First-principles data

Compound	Symmetry	System	Method	Remark	Result	experimental value
Ca3Al2As4	C2/c	(20-1) surface	r2SCAN meta-GGA	may be polar	surface energy per unit area 0.76 J/m2	-
(101)-oriented Mg₃SeTe₂ surface	Cc	-	r²SCAN+rVV10	-	surface energy per unit area 0.51 J/m2	-
Gd₄Mo₄O₁₁	Pbam	-	r2SCAN meta-GGA	-	volume 12.9 Å3/atom	volume = 12.93 Å³/atom (293 K, diffraction)
GeOsSc	P6̄2m	-	r2SCAN meta-GGA	-	total magnetic moment per atom 0.00 Bohr magnetons per atom	-
AcAl12	I4/mmm	-	r2SCAN meta-GGA	-	total magnetic moment per atom 0.00 Bohr magnetons per atom	-
Ca2CdAs2	Cm	C on As's site	derived from HSE06, and from the study of a defect (r²SCAN+rVV10, against HSE06's band edges)	-	formation energy of the ionized C dopant with the Fermi level at the valence band maximum 3.37 eV	-
(100)-oriented Ga₂Ni₆Y₃ surface	Im3̄m	spin-paired calculation	r2SCAN meta-GGA	-	surface energy per unit area 1.63 J/m2	-
BaErCuS3	Cmcm	-	HSE06 hybrid DFT	4f levels left out	computed smallest direct gap 2.38 eV; computed electronic band gap Eg with SOC included 2.11 eV	-
As₄CdGa₄S	I4̄	-	the study of doping limits (r²SCAN, against HSE06's band edges)	-	p-type pinning energy relative to the VBM 0.56 eV; n-type pinning energy below the CBM 0.47 eV	-
MnAl2	P4/mmm	(001) surface	r2SCAN meta-GGA	on (001), nearest to Al	Ea(H₂(g) dissociative adsorption, r2SCAN) 0.446 eV; r2SCAN TS energy for H₂ dissociation relative to the gas-phase molecule and clean surface 0.45 eV	-
AgAsCu₂Te₄	I4̄2m	-	HSE06 hybrid DFT	-	computed Eg 0.00 eV	-
antifluorite lithium selenide	-	hydrogen at an interstitial site	the study of a defect in HSE06 (with r²SCAN's lattice and size correction)	-	HSE06 donor ionization energy 1.73 eV; HSE06 acceptor ionisation energy of the defect, measured from the top of the valence band 2.09 eV; HSE06-calculated depth ΔE of the deepest defect level from the closer of Ec and Ev 1.73 eV; HSE06 defect formation energy of interstitial hydrogen in the +1 charge state (Fermi level at the VBM, H₂ gas reservoir) 0.42 eV	-
Zr4Al3Ge	Pmm2	-	r2SCAN meta-GGA	-	total magnetic moment per atom 0.00 Bohr magnetons per atom	-
B₂V₃	P4/mbm	-	DFT-LDA	-	compression modulus 289 GPa	-
(110)-oriented B₂Pt₅ surface	C2/c	-	r²SCAN+rVV10	-	surface energy per unit area 1.99 J/m2	-
Co₃Pd₅	Cmmm	-	r²SCAN+rVV10	-	compression modulus 189 GPa	-
Ba2PdO4	Pbam	-	r2SCAN meta-GGA	-	density ρ 6.56 g cm⁻³; energy of cohesion 4.62 eV/atom	-
AgCl₈Hg₃	P1̄	-	HSE06 hybrid DFT	-	computed smallest direct gap 1.69 eV; computed electronic band gap Eg with SOC included 1.63 eV	-
(100)-oriented CTiV surface	I4̄2d	-	r2SCAN meta-GGA	-	surface energy per unit area 2.84 J/m2	-
Y4N3	R-3m	-	r²SCAN, for its lowest face	-	E_surf 1.10 J/m2; work function 2.35 eV	-
Na₃O₆SbZn₂	C2/m	-	r2SCAN meta-GGA	-	G-modulus 63 GPa; Young's modulus of elasticity 159 GPa	-
SbSc₇Se₅	Cmcm	-	r²SCAN+rVV10	-	formation enthalpy -1.61 eV/atom	-
(100)-oriented C₄Hf₃Zr surface	Pm3̄m	slab: large	r2SCAN meta-GGA	-	Ead of O using r²SCAN -0.17 eV	-
MnMoO₄ (manganese molybdate)	P1̄	-	r²SCAN+U	-	formation enthalpy -2.05 eV/atom	MnMoO4 (C2/m): formation enthalpy = -1192 kJ/mol (298 K)